crystal  symmetry  functional  remark  maximum zone-center phonon frequency (no LO-TO splitting) [cm^-1]  experimental value
cadmium zinc sulfide (Cd2ZnS3)  Imm2  PBEsol  without LO-TO splitting  316  -
K2MgF4  I4/mmm  SevenNet-l3i5 (machine-learned potential)  without LO-TO splitting  442  -
IrCuAl3 intermetallic  P3m1  r2SCAN  without LO-TO splitting  380  -
potassium platinum bromide (K2PtBr4)  P4/mmm  PBEsol  without LO-TO splitting  236  highest zone-centre phonon = 232 cm⁻¹ (powder, far-infrared transmission)